DFT results

PBE run on hexagonal C4Fe11Lu3 (space group P6/mmm) finished: largest spin moment on one atom = 2.530 μB
HSE06 run on orthorhombic GeHgSe2 (space group Pmn2_1), biaxially strained by +2.4% in the (001) plane, cell otherwise fixed (remark: doubtful) finished: calculated band gap = 1.00 eV
PBEsol run on rhombohedral GaN2Y (space group R-3m) finished: calculated band gap = 1.51 eV
r2SCAN+rVV10 run on rhombohedral ordered Ge0.2Si0.8C (space group R3m) finished: calculated band gap = 0.00 eV
Stillinger-Weber (force field) run on rhombohedral ordered ZnS0.2Se0.4Te0.4 (space group R3m), [11-20] axis strained uniaxially by -1.2% finished: volume = 24.5 Å³/atom
optB88-vdW run on monoclinic ordered NiS0.5Te0.5 (space group Cm) finished: volume = 17.9 Å³/atom
SevenNet-0+D3(BJ) (machine-learned potential) run on demicheleite-(Cl) (bismuth thiochloride) (space group Pnma) finished: volume = 25.2 Å³/atom [measured: volume 25.33 Å³/atom (diffraction)]
PBE run on tetragonal BiO6Pb2V (space group P4/mmm) (remark: not the ground state) finished: formation energy = -1.34 eV/atom
RPBE run on rhombohedral ordered K0.5Na0.5I (space group R-3m) finished: volume = 44.0 Å³/atom
MACE-MPA-0 (machine-learned potential) run on rhombohedral LaAlO3 (space group R-3c), at 3 GPa finished: volume = 11.0 Å³/atom [measured: LaAlO3 (R-3c) at ambient pressure: volume 11.05 Å³/atom (diffraction)]
PBEsol run on HgZnSe2 (space group P3m1) finished: lowest optical phonon at the zone centre (negative if imaginary) = 28.43 cm⁻¹
MEAM (force field) run on L12 Fe3Pt, at a pressure of 3 GPa (remark: without LO-TO splitting) finished: highest zone-center phonon = 239 cm-1